Calculated properties

Crystal & Symmetry & System & observed & Functional & Result \\
\hline
triclinic P4 Ru1 Si4 & P1, triclinic & - & - & r2SCAN meta-GGA & ΔH$_{f}$ -0.41 eV/atom \\
cubic Co1 F4 & I$\bar{4}$3m, cubic & - & - & r2SCAN meta-GGA & volume 15.7 Å^3/atom \\
triclinic Ba2 H5 O10 P3 & P1, triclinic & - & - & HSE06 hybrid DFT & calculated direct band gap 7.73 eV \\
Rb2MnCl4 & I4/mmm & - & - & r²SCAN+U fit to orders & magnon bandwidth from energy mapping 11 meV; Curie-Weiss temperature from energy mapping -118 K; magnon velocity v$_{m}$ by energy-mapping analysis 6.1 km s⁻¹; MFA antiferromagnetic transition temperature T_N by energy-mapping analysis 109 K \\
hexagonal Hg2 Ho1 & P6/mmm, hexagonal & - & volume = 23.07 Å³/atom (diffraction) & DFT (PBE) & volume 24.1 Å^3/atom \\
MgRu & Pm-3m & - & - & r2SCAN meta-GGA & ΔH$_{f}$ 0.26 eV/atom \\
tetragonal Cd1 Mo1 O6 Te1 & P$\bar{4}$2$_{1}$m, tetragonal & start: r²SCAN & band gap = 3.59 eV (tetragonal) & G₀W₀@r²SCAN & smallest direct energy gap from single-shot GW with r²SCAN orbitals and eigenvalues 5.13 eV; energy of the minimum direct gap above E$_{g}$ in r²SCAN-based G₀W₀ 0.06 eV \\
cubic Fe1 Os2 Si1 & Fm$\bar{3}$m, cubic & - & - & r2SCAN meta-GGA & volume 12.9 Å^3/atom \\
orthorhombic Co2 Fe5 P1 & Cmcm, orthorhombic & - & - & r2SCAN meta-GGA & net spin moment 2.10 μB per atom \\
Rb3Mn6As5 & P4mm & - & - & r²SCAN+rVV10 & net spin moment 0.00 μB per atom \\
monoclinic H1 Lu2 Nb1 O6 & Pc, monoclinic & - & - & r2SCAN meta-GGA & volume 11.2 Å^3/atom \\
orthorhombic Li1 Lu1 O2 & Pnma, orthorhombic & - & - & r2SCAN meta-GGA & theoretical density 7.62 g/cm³; energy relative to competing phases -27 meV per atom; cohesive energy 6.08 eV/atom \\
Rb3TaTe5 & P63/m & - & - & r²SCAN+rVV10 & volume 36.0 Å^3/atom \\
tetragonal Ca1 Mo2 O4 & I$\bar{4}$m2, tetragonal & - & - & r2SCAN meta-GGA & net spin moment 0.00 μB per atom \\
tetragonal Cr1 S1 & I4/m, tetragonal & - & Cr1 S1 (P63/mmc): volume = 14.81 Å³/atom (diffraction) & r²SCAN+rVV10 & volume 17.0 Å^3/atom \\
TlAlAs2O6 & P312 & - & - & r²SCAN+rVV10 & volume 14.2 Å^3/atom \\